Calculated properties

With DFT-r2SCAN, we obtain for tetragonal ScFe4Al8 (1 1 1) (space group I4/mmm) a γ_surf of 1.84 J/m².
Calculations on rhombohedral SmFe2H6 (space group R3m) (spin-unpolarized) with DFT-r2SCAN yield a ρ of 6.79 g/cm^3 and a density of states at the Fermi level of 1.041 per eV per atom.
Calculations on trigonal Sr6N3HBr2 (space group P-3m1) with DFT-r2SCAN yield an average volume per atom of 22.9 Å3/atom.
With PBEsol+DMFT at 600 K with a fixed double counting, paramagnetic, we obtain for Fe2Ir3 (space group R-3m) a DMFT bandgap E_g in the PM phase of 0.0 eV, a DMFT mass enhancement 1/Z of 3.20, a DMFT-calculated electronic heat capacity coefficient per f.u. of 56.5 mJ/(mol K²), a largest instantaneous local magnetic moment along one axis from DMFT of 2.46 μB and a local magnetic moment at long times in dynamical mean-field theory of 1.90 μB.
With DFT-r2SCAN, we obtain for tetragonal Fe3Rh (1 0 3) (space group P4/mmm) a γ_surf of 2.59 J/m².
With r2SCAN+U, we obtain for triclinic CuVF6 (space group P-1) a net magnetic moment μ of 0.00 μ_B/atom.
With r2SCAN+rVV10, we obtain for tetragonal ErPbH (2 1 0) (space group P4/nmm) a vacuum work function of 3.66 eV.
With DFT-r2SCAN, we obtain for tetragonal CuHg2AlS4 (space group I-42m) a shear modulus G of 21 GPa and a Young's modulus (Y) of 59 GPa.
With DFT-r2SCAN, we obtain for tetragonal K2AlH5 (space group P4/mmm) a shear modulus G of 16 GPa and a Young's modulus (Y) of 39 GPa.
With DFT-r2SCAN, we obtain for the (102) surface of Y2Ru (space group Pnma) a γ_surf of 1.05 J/m².
With DFT-HSE06, we obtain for monoclinic Li2Ba2CeO5 (space group C2/m) a net magnetic moment μ of 0.00 μ_B/atom.
With PBEsol+DMFT at 600 K, paramagnetic, we obtain for Mn4OF6 (space group P42/nmc) a largest instantaneous local magnetic moment along one axis from DMFT of 4.92 μB, a largest screened local moment along one axis from paramagnetic DMFT of 4.91 μB and a DMFT band gap in the paramagnetic phase of 4.87 eV.
Calculations on monoclinic BiAlS2 (space group P2/c) with DFT-r2SCAN yield a computed bandgap energy of 0.00 eV.
With diffusion Monte Carlo on cohesion (with LDA's fixed nodes, against r2SCAN), we obtain for β-B2O3 a diffusion Monte Carlo correction to the cohesive energy of 0.00 eV per atom.
With DFT-r2SCAN, we obtain for stannite-type Cu2MgSnS4 a formation energy of -0.73 eV per atom.
With r2SCAN+U, we obtain for tetragonal Sr2NiWO6 a ρ of 6.94 g/cm^3 and an energy relative to competing phases of -33 meV per atom. In experiments on Sr2NiWO6 (tetragonal double perovskite, I4/m), the density is 6.97 g/cm³ (powder, nanostructure, 292 K, X-ray density, nanocrystalline, 49 nm crystallites, XRD Rietveld refinement).
Calculations on monoclinic As2Se3 (space group C2/m) with r2SCAN+rVV10 yield an average volume per atom of 24.2 Å3/atom. When it is measured, the volume is 23.13 Å³/atom (diffraction).
With DFT-HSE06, we obtain for rhombohedral ZnAlPS (space group R3m) a computed direct gap E_g^dir of 3.13 eV.
With DFT-r2SCAN, we obtain for orthorhombic Ca3Pd4Si4 (space group Immm) a computed bandgap energy of 0.00 eV.
Calculations on orthorhombic HoCoAl2 (0 4 1) (space group Cmcm) (spin-unpolarized) with DFT-r2SCAN yield a vacuum work function of 3.70 eV.
Calculations on hexagonal V3GeC2 (space group P6_3/mmc) with DFT-r2SCAN yield a net magnetic moment μ of 0.00 μ_B/atom.
With DFT-r2SCAN, we obtain for monoclinic Ti5Sb (space group C2/m) (remark: the magnetic order is undecided) a net magnetic moment μ of 0.61 μ_B/atom.
Calculations on ZnAl2Se2S2 (space group Imma) with DFT-r2SCAN yield a shear modulus G of 44 GPa and a Young's modulus (Y) of 113 GPa.
Calculations on perovskite FeTiO3 with PBEsol+DMFT at 600 K yield a share of the density of states projected onto magnetic ions at the poorer edge of that gap of 10 %.
With HSE06+D3, we obtain for As4S5 (space group P21/m) an average volume per atom of 23.7 Å3/atom. Experimentally, it has a volume of 25.17 Å³/atom (diffraction).
Calculations on tetragonal HfCo2B2 (space group I4/mmm) with DFT-r2SCAN yield a formation energy of -0.63 eV per atom.
With DFT-r2SCAN, we obtain for tetragonal HfZn2Sn (1 1 2) (space group P4/mmm) a γ_surf of 1.14 J/m².
Calculations on tetragonal ScIn3 (space group I4/mmm) with DFT-r2SCAN yield a ρ of 7.04 g/cm^3, a cohesion energy of 3.17 eV per atom and a density of states at the Fermi level of 0.525 per eV per atom.
With DFT-r2SCAN, we obtain for MgGeAs2 (space group I-42d) a ρ of 4.16 g/cm^3, an energy relative to competing phases of 8 meV per atom and a cohesion energy of 3.19 eV per atom.
Calculations on triclinic NaRaP3O9·3H2O (space group P-1) with r2SCAN0 yield a formation energy of -2.03 eV per atom.
Calculations on rhombohedral Co4GaGe3 (space group R3) with DFT-r2SCAN yield an average volume per atom of 12.2 Å3/atom.
Calculations on Hg2Ge2AsP3 (space group C2) with DFT-r2SCAN yield a ρ of 6.42 g/cm^3, an energy relative to competing phases of 22 meV per atom and a cohesion energy of 2.72 eV per atom.